{"formula": "Cd2OSe", "sg": "I-42d", "xc": "r²SCAN", "lattice constant a [Å]": 5.608, "lattice constant c [Å]": 10.96, "density [g/cm³]": 6.159, "mean distance to the nearest neighbour [Å]": 2.320}
{"formula": "In4Se5S", "sg": "Cm", "case": "-2.4% uniaxial strain along [010]", "xc": "r2SCAN+D3(BJ)", "lattice constant a [Å]": 19.04, "lattice constant b [Å]": 3.815, "lattice constant c [Å]": 6.977, "density [g/cm³]": 5.843, "mean distance to the nearest neighbour [Å]": 2.613, "shortest distance from Se to its first shell of neighbours [Å]": 2.616}
{"formula": "LiIrTe2", "sg": "P-3m1", "xc": "r²SCAN", "lattice constant a [Å]": 4.105, "lattice constant c [Å]": 6.036, "density [g/cm³]": 8.563, "mean distance to the nearest neighbour [Å]": 2.757, "shortest distance from Li to its first shell of neighbours [Å]": 2.934, "longest distance from Li to its first shell of neighbours [Å]": 3.018}
{"formula": "Ca2Sn3Al", "sg": "P1", "xc": "PBEsol", "lattice constant a [Å]": 4.577, "lattice constant b [Å]": 6.305, "lattice constant c [Å]": 6.391, "density [g/cm³]": 4.932, "mean distance to the nearest neighbour [Å]": 2.955, "mean distance from Al to its 4 nearest neighbours [Å]": 2.816}
{"formula": "Ni2SnSb", "sg": "P-6m2", "case": "+1.2% biaxial strain parallel to (0001)", "xc": "r²SCAN", "lattice constant a [Å]": 3.985, "lattice constant c [Å]": 5.008, "density [g/cm³]": 8.626, "mean distance to the nearest neighbour [Å]": 2.549, "shortest distance from Sn to its first shell of neighbours [Å]": 2.626, "longest distance from Sn to its first shell of neighbours [Å]": 2.626}
{"formula": "Li2Ba2ZrS5", "sg": "C2/m", "xc": "r²SCAN", "lattice constant a [Å]": 13.66, "lattice constant b [Å]": 4.028, "lattice constant c [Å]": 9.700, "density [g/cm³]": 3.819, "mean distance to the nearest neighbour [Å]": 2.551, "β of the conventional cell [°]": 118.3}
{"formula": "SnSe2O6", "sg": "P2_1/c", "xc": "HSE06", "lattice constant a [Å]": 4.852, "lattice constant b [Å]": 8.580, "lattice constant c [Å]": 7.197, "density [g/cm³]": 4.469, "mean distance to the nearest neighbour [Å]": 1.732, "β of the conventional cell [°]": 112.4, "observed": "a = 4.784, b = 8.529, c = 6.943 Å (single crystal, single-crystal X-ray diffraction, on the paper's own axes), density 4.68 g/cm³ (β, monoclinic, single crystal, calculated from X-ray cell)"}
{"formula": "RbLiCdO2", "sg": "C2/m", "case": "+3% biaxial strain in the (001) plane", "xc": "r²SCAN", "lattice constant a [Å]": 11.83, "lattice constant b [Å]": 3.722, "lattice constant c [Å]": 7.798, "density [g/cm³]": 4.680, "mean distance to the nearest neighbour [Å]": 2.231, "shortest distance from Li to its first shell of neighbours [Å]": 2.042}
{"formula": "NbNi2Al3", "sg": "P4/mmm", "xc": "r²SCAN", "lattice constant a [Å]": 2.863, "lattice constant c [Å]": 9.760, "density [g/cm³]": 6.046, "mean distance to the nearest neighbour [Å]": 2.534, "mean distance from Ni to its 8 nearest neighbours [Å]": 2.475}
{"formula": "HfTiSe2Te2", "sg": "Pm", "case": "+0.5% biaxial strain parallel to (100)", "xc": "r2SCAN+D3(BJ)", "lattice constant a [Å]": 6.436, "lattice constant b [Å]": 3.776, "lattice constant c [Å]": 6.539, "density [g/cm³]": 6.682, "mean distance to the nearest neighbour [Å]": 2.657, "shortest distance from Te to its first shell of neighbours [Å]": 2.796}
{"formula": "In2Ga3As4Sb", "sg": "R3m", "case": "+1% biaxial strain parallel to (0001)", "xc": "r²SCAN", "lattice constant a [Å]": 4.235, "lattice constant c [Å]": 51.55, "density [g/cm³]": 5.353, "mean distance to the nearest neighbour [Å]": 2.546, "shortest distance from Sb to its first shell of neighbours [Å]": 2.653, "longest distance from Sb to its first shell of neighbours [Å]": 2.732}
{"formula": "Sc2InGaN4", "sg": "R3m", "case": "uniaxial strain ε = +1.6% along [0001]", "xc": "PBEsol", "lattice constant a [Å]": 3.153, "lattice constant c [Å]": 31.11, "density [g/cm³]": 6.147, "mean distance to the nearest neighbour [Å]": 2.215, "shortest distance from N to its first shell of neighbours [Å]": 2.172, "longest distance from N to its first shell of neighbours [Å]": 2.313}